Computed values

* Ga2TeS (P63mc), at 2 GPa: HSE06+D3 volume 24.8 Å³/atom
* Ag$_{2}$CdSnSe$_{2}$Te$_{2}$ (Fmm2, No. 42): r2SCAN volume 30.9 Å³/atom
* H$_{4}$SnNI$_{3}$ (R3, No. 146): MACE-MPA-0 (machine-learned potential) volume 28.4 Å³/atom
* Sr$_{2}$P (R$\bar{3}$m, No. 166): r²SCAN+D3(BJ) volume 41.8 Å³/atom
* AgZnSn (P6$_{3}$mc, No. 186): PBEsol volume 22.4 Å³/atom
* K$_{2}$Na$_{2}$PbO$_{4}$ (C2/m, No. 12): r2SCAN volume 16.9 Å³/atom
* Hf$_{2}$Te$_{2}$Se$_{5}$S$_{3}$ (P1, No. 1): rVV10 volume 26.2 Å³/atom
* VSnO$_{4}$ (I4$_{1}$md, No. 109): GAM volume 11.5 Å³/atom
* CsRbHgTe (I$\bar{4}$m2, No. 119): PET-OMat-S (machine-learned potential) volume 44.7 Å³/atom
* MgAgCl3 (P-31m), -1.2% biaxial strain in the (11-20) plane: LDA volume 20.4 Å³/atom
* PdAu$_{2}$In (I$\bar{4}$m2, No. 119): PBEsol volume 17.0 Å³/atom
* ZnHg$_{2}$S$_{3}$ (Cc, No. 9): PBE0 volume 23.7 Å³/atom
* SrCa$_{2}$As$_{2}$ (P$\bar{3}$m1, No. 164), biaxial ε$_{∥}$ = -1.2%, (0001) plane: mBEEF volume 30.8 Å³/atom
* BaCu$_{3}$O$_{4}$ (Cmmm, No. 65): N12 volume 14.8 Å³/atom; vs lab value: volume 14.97 Å³/atom (diffraction)
* InBSb$_{2}$ (Pmm2, No. 25): PBEsol volume 22.4 Å³/atom
* PdAuNiSn$_{2}$ (P3m1, No. 156): optB88-vdW volume 19.4 Å³/atom